DFT results

HfMn6GaSn5 (P-6m2) by r2SCAN+DMFT at 600 K with a fixed double counting, paramagnetic, with an assumed rate for phonons → dc resistivity ρ at T = 600 K (DMFT) 224 μΩ·cm, DMFT Seebeck coefficient at 600 K -2.3 μV/K
orthorhombic HfSnO$_{4}$ (Cmmm) by r2SCAN → maximum directional lattice thermal conductivity at 300 K from the Boltzmann transport equation with r2SCAN 46.82 W m⁻¹ K⁻¹
hexagonal PrZn$_{5}$ (P6/mmm), gap: HSE06 by Meep, on r2SCAN → mask ΔBF between two pitches 17.6 nm, contrast of the reticle's dense line/space pattern 93.1 %
monoclinic TiNb$_{2}$C$_{3}$(10$\bar{1}$) surface (C2/m) by r2SCAN → work function φ 3.63 eV
tetragonal TaRu$_{4}$Ga$_{3}$ (I4/mmm) by r2SCAN → ΔE$_{f}$ -0.51 eV/atom
trigonal Sc$_{3}$CuGa$_{2}$ (P$\bar{3}$m1) by anisotropic Eliashberg theory in r2SCAN → r2SCAN superconducting critical temperature from the anisotropic Eliashberg equations with any spin–orbit coupling (SOC) correction applied 0.1 K
triclinic TlTeI$_{3}$ (P1) by perturbation theory (r2SCAN) → ε$_{inf}$ specified in the AMSET settings 7.3
triclinic Cu$_{2}$Te$_{2}$Se (P$\bar{1}$) by r2SCAN → coherence length ξ of the defect-free superconductor calculated with the r2SCAN functional 3753 nm, λ$_{L}$ (clean limit, r2SCAN) 116 nm, r2SCAN-calculated λ × mean-squared phonon energy 39 meV², α²F-weighted log-average phonon energy from r2SCAN 6.5 meV
Cu5O2(AsO4)2 (P-1) by Boltzmann equation in r2SCAN+U (remark: without scattering by spins) → lattice thermal conductivity anisotropy κ$_{max}$/κ$_{min}$ at 300 K (r2SCAN+U) 2.7, lattice thermal conductivity κ$_{l}$ along the lowest-conductivity direction, calculated with r²SCAN+U at 300 K 1.53 W m⁻¹ K⁻¹, orientation-averaged phonon thermal conductivity at T = 300 K from r²SCAN+U Boltzmann transport calculations 2.77 W m⁻¹ K⁻¹
cubic Ni$_{3}$Ga$_{7}$ (Im$\bar{3}$m), temperature: 300 by Boltzmann equation in r2SCAN (remark: without scattering by electrons; metallic, and in good metals electrons carry most of the heat; the lattice part leaves out scattering by electrons, so may be too high) → avg. lattice thermal conductivity (LTC) at 300 K with the r2SCAN meta-GGA 2.8 W m⁻¹ K⁻¹, r2SCAN BTE phonon thermal conductivity κ$_{ph}$ in the direction of poorest heat conduction at 300 K 2.76 W m⁻¹ K⁻¹, r2SCAN Boltzmann-transport lattice thermal conductivity anisotropy (highest/lowest direction) at 300 K 1.00
GeSe2 (I-42d) by a calculation of effective masses (r2SCAN on HSE06's structure, without spin-orbit coupling) → energy separation between the CBM and the opposite-spin conduction band edge 0.00 eV, CB to CB+1 separation ΔE at the CBM k-point 0.11 eV, minimum VB1–VB2 splitting over states near the VBM 0.29 eV, lowest hole effective mass in any crystal direction 0.61 m₀, hole effective mass in the heaviest direction 1.11 m₀, depth of the highest opposite-spin valence state below the valence band maximum 0.00 eV
orthorhombic disilicon dinitride oxide (Si$_{2}$ON$_{2}$) (Cmc2$_{1}$) by optB86b-vdW → ΔE$_{f}$ -1.73 eV/atom; vs expt.: formation enthalpy -888 kJ/mol (powder, 298.15 K, Knudsen-cell mass spectrometry)